Task: estimate the MACE-MPA-0 (machine-learned potential) result for CoAu<sub>5</sub>Ga<sub>2</sub>Bi<sub>2</sub> (space group P3m1).
Answer: V/N 21.6 Å³/atom

Task: estimate the MACE-MPA-0 (machine-learned potential) result for HfMn<sub>2</sub>Cu<sub>3</sub> (space group P4/mmm).
Answer: V/N 14.6 Å³/atom

Q: What does HSE06+D3 give for CS2 (space group Cmce) (at 2 GPa)?
A: The V/N is 22.9 Å³/atom.

Task: estimate the DFT (r2SCAN) result for MgCd2ZnTe4 (space group R3m) (R3m order with 30% unlike pairs).
Answer: V/N 33.2 Å³/atom

Q: What does optB86b-vdW give for kawazulite (Bi<sub>2</sub>Te<sub>2</sub>Se) (uniaxial strain ∥ [11-20]: +1.5%)?
A: The V/N is 32.8 Å³/atom.

Q: What does DFT (r2SCAN) give for InBSb<sub>2</sub> (space group P3m1)?
A: The V/N is 25.1 Å³/atom.

Q: What does GFN1-xTB (tight binding) give for Si<sub>5</sub>CSn<sub>4</sub> (space group R3m) (ε<sub>biax</sub> = -0.5% in the (11-20) plane)?
A: The V/N is 22.8 Å³/atom.

Q: What does rMS-RPBEl give for Ta<sub>2</sub>Co (space group I4/mcm)?
A: The V/N is 15.2 Å³/atom.
As measured, it has a volume of 15.49 Å³/atom (diffraction).

Q: What does DFT (PBEsol) give for NbV<sub>2</sub>Si (space group Ama2)?
A: The V/N is 13.8 Å³/atom.

Q: What does DFT (r2SCAN) give for YScCu<sub>2</sub>O<sub>4</sub> (space group P-3m1) (ε<sub>biax</sub> = -1.2% in the (0001) plane)?
A: The V/N is 13.9 Å³/atom.

Task: estimate the MACE-MPA-0 (machine-learned potential) result for LiLuCl<sub>4</sub> (space group I4<sub>1</sub>/a).
Answer: V/N 22.5 Å³/atom

Q: What does N12 give for Hg5PbS3Se3 (space group P3m1)?
A: The V/N is 29.0 Å³/atom.

Task: estimate the HISS result for LaAu<sub>4</sub>In<sub>3</sub> (space group P4/mmm).
Answer: V/N 23.5 Å³/atom

Task: estimate the DFT (PBEsol) result for Ti2Si (space group Cmcm).
Answer: V/N 14.9 Å³/atom

Q: What does DFT (PBEsol) give for ordered Ga<sub>0.2</sub>Al<sub>0.8</sub>N (space group I-4)?
A: The V/N is 10.7 Å³/atom.

Q: What does EAM (force field) give for Ag<sub>5</sub>Pt<sub>4</sub>Ni (space group Pmmm)?
A: The V/N is 15.1 Å³/atom.

Q: What does PET-MAD-S 1.6 (machine-learned potential) give for BaPbAs (space group P21/m)?
A: The V/N is 34.5 Å³/atom.

Q: What does DFT (r2SCAN) give for PbTiSe<sub>3</sub> (space group Amm2)?
A: The V/N is 27.3 Å³/atom.

Q: What does vdW-DF3-opt2 give for TiPdGe (space group P-62m) (uniaxial strain ∥ [0001]: +1.6%)?
A: The V/N is 15.5 Å³/atom.
Experimentally, unstrained TiPdGe (P-62m) has a volume of 15.52 Å³/atom (293 K, diffraction).

Task: estimate the DFT (r2SCAN) result for BaBiPO6 (space group P312).
Answer: V/N 14.6 Å³/atom

Task: estimate the SevenNet-l3i5 (machine-learned potential) result for BaGeTeO<sub>6</sub> (space group P-6c2).
Answer: V/N 15.2 Å³/atom

Q: What does DFT (r2SCAN) give for Sc<sub>3</sub>PtZn<sub>2</sub> (space group P-3m1)?
A: The V/N is 18.1 Å³/atom.

Task: estimate the MACE-MPA-0+D3(BJ) (machine-learned potential) result for neptunyl difluoride (space group R-3m) (uniaxial strain ∥ [11-20]: +3%).
Answer: V/N 15.6 Å³/atom

Task: estimate the PET-OMat-S (machine-learned potential) result for Ce<sub>3</sub>Pt<sub>4</sub>Ge<sub>2</sub>Si<sub>2</sub> (space group Immm) (at 6 GPa).
Answer: V/N 18.9 Å³/atom